LDA run on CGe2Si5 (Pmm2) finished: mean density of states in a window of roughly ±0.2 eV centred on E_F = 0.080 states/eV per atom
optB88-vdW run on GaAl3As4 (P-3m1) finished: mean density of states in a window of roughly ±0.2 eV centred on E_F = 0.304 states/eV per atom
OFR2 run on Au-Cr compound Au4Cr (I4/m) (remark: not the ground state) finished: mean density of states in a window of roughly ±0.2 eV centred on E_F = 0.458 states/eV per atom, near-E_F spin polarization = 26.98 %, largest local spin magnetic moment μ_spin = 3.706 μB [experiment: ordered moment 3.2 μB (Au4X structure, for Cr, literature magnetic measurement)]
SCAN run on B2 rhodium aluminide, biaxially strained by +2% in the (111) plane, cell otherwise fixed finished: mean density of states in a window of roughly ±0.2 eV centred on E_F = 0.269 states/eV per atom, ⟨v_F⟩ = 5.590 10⁵ m/s, energy relative to the unstrained structure = 16.16 meV per atom, average in-plane stress (σ_xx + σ_yy)/2 (tensile > 0) = 9.717 GPa
mBEEF run on Hf-Nb-Pd compound HfNbPd (P4/nmm) finished: mean density of states in a window of roughly ±0.2 eV centred on E_F = 0.708 states/eV per atom
PBEsol run on MgIrAgAl (F-43m) finished: mean density of states in a window of roughly ±0.2 eV centred on E_F = 0.353 states/eV per atom, ⟨v_F⟩ = 8.433 10⁵ m/s, Hill-averaged shear modulus G_H = 45.89 GPa, VRH-averaged elastic modulus E = 124.4 GPa, elastic stiffness coefficient c11 = 168.7 GPa, elastic stiffness coefficient c12 = 130.8 GPa
LDA run on Ba-Mg-Pt-In compound BaMgPt2In (I-4m2) finished: mean density of states in a window of roughly ±0.2 eV centred on E_F = 0.463 states/eV per atom
SCAN run on InTe (Fm-3m), +3% shear strain between [001] and [110] finished: mean density of states in a window of roughly ±0.2 eV centred on E_F = 0.467 states/eV per atom, ⟨v_F⟩ = 9.890 10⁵ m/s